Calculated properties

| compound | space group | system | functional | remark | result | experiment |
|---|---|---|---|---|---|---|
| Sr4Mg4Si3Ge | Pm | - | PET-OMAD-S (machine-learned potential) | - | formation energy from the elements -0.46 eV/atom | - |
| V2IrC | R3m | - | DFT-HSE06 | - | formation energy from the elements -0.68 eV/atom | - |
| Ba2AsCl | P4/mmm, tetragonal | - | PET-MAD-S 1.6 (machine-learned potential) | - | wavenumber of the lowest-lying optical phonon at the Brillouin zone centre (negative if imaginary) 50.44 1/cm | - |
| La2PtAu | Amm2 | - | DFT-r2SCAN | - | formation energy from the elements -1.08 eV/atom | - |
| TaPt2Cu | Pmmm, orthorhombic | - | PET-OMat-S (machine-learned potential) | - | bulk modulus K 230 GPa | - |
| NbMnRuIr | F-43m, cubic | -0.5% biaxial strain in the (111) plane | DFT-HSE06 | - | average volume per atom 14.9 Å³ per atom | - |
| Mo2NiRh | Cmmm | - | DFT-HSE06 | - | theoretical bandgap 0.00 eV | - |
| Rb4AuI2Cl | P2/m, monoclinic | - | DFT-PBEsol | - | average high-frequency dielectric constant 2.996; static refractive index n(0) averaged over directions 1.731 | - |
| Ge7C | Pm, monoclinic | - | LDA (VWN) | - | DOS within ~0.2 eV of EF 0.105 states/eV per atom | - |
| ordered Sr0.5Ca0.5SnO3 | Imm2, orthorhombic | - | DFT-r2SCAN | doubtful | direction-averaged hole mass mh (harmonic mean) 1.879 m0 | - |
| CaSb2SnO6 | R3, rhombohedral | - | MACE-MPA-0 (machine-learned potential) | - | wavenumber of the lowest-lying optical phonon at the Brillouin zone centre (negative if imaginary) 50.55 1/cm | - |
| CdHg5S2Te4 | P3m1, trigonal | - | DFT-r2SCAN | - | length of lattice vector a 4.497 Å; c-axis length 22.03 Å; theoretical density 7.271 g/cm³; mean NN distance 2.718 Å | - |
| BaSr2CaTe4 | P2/m | +1% biaxial strain in the (100) plane, other dimensions held | rev-vdW-DF2 | - | strain energy 1.936 meV atom⁻¹; mean in-plane stress (negative in compression) 0.810 GPa | - |
| RbAlTe2 | I4/mcm | on the lattice of KAlTe2 | GW (G0W0@r2SCAN) | - | theoretical bandgap 3.09 eV | - |
| IrPb | P63/mmc, hexagonal | - | SCAN+rVV10 | - | DOS within ~0.4 eV of EF 0.642 states/eV per atom | - |
| NbNi3Al4 | Pm, monoclinic | - | HSE12+SOC | - | theoretical bandgap 0.00 eV | - |
| VRhGe | F-43m, cubic | - | DFT-r2SCAN | - | formation energy from the elements -0.49 eV/atom | - |
| ordered Sn0.5Ge2.5N4 | F-43m, cubic | - | PET-MAD-S 1.6 (machine-learned potential) | - | empirically estimated Vickers hardness 21.31 GPa; polycrystalline longitudinal elastic wave velocity vl 7.795 km/s; transverse wave speed cT in a polycrystalline solid 4.574 km/s; elastic Debye temperature θD 690.7 K | - |
| IrZnIn2 | P63/mmc, hexagonal | - | PET-OMAD-S (machine-learned potential) | - | Voigt–Reuss–Hill shear modulus 41.73 GPa; modulus of elasticity (Hill average) 112.5 GPa; elastic modulus C11 190.9 GPa; elastic modulus C12 117.2 GPa; elastic modulus C13 72.50 GPa; elastic modulus C33 210.2 GPa | - |
| Al5C3N | P63mc, hexagonal | -0.5% uniaxial strain along [11-20] | DFT (LDA) | - | average volume per atom 11.1 Å³ per atom | unstrained Al5C3N (P63mc): volume = 11.22 Å³/atom (diffraction) |
| RuAsO4 | I41md, tetragonal | - | DFT-HSE06 | - | formation energy from the elements -1.04 eV/atom | - |
| Mg2RuPtCu4 | I4/mmm | - | DFT-r2SCAN | - | wavenumber of the lowest-lying optical phonon at the Brillouin zone centre (negative if imaginary) 68.76 1/cm | - |
| ordered In0.8Ga0.2P0.6As0.4 | Imm2, orthorhombic | - | DFT-r2SCAN | - | wavenumber of the lowest-lying optical phonon at the Brillouin zone centre (negative if imaginary) 47.23 1/cm; lattice thermal conductivity at 300 K, averaged over x, y and z 20.44 W/mK; κl,avg (300 K, no isotope scattering) 20.54 W/mK | - |
| Ba4AsSe2Br | P2/m | - | DFT-PBEsol | - | transverse wave speed cT in a polycrystalline solid 2.005 km/s; elastic Debye temperature θD 201.4 K | - |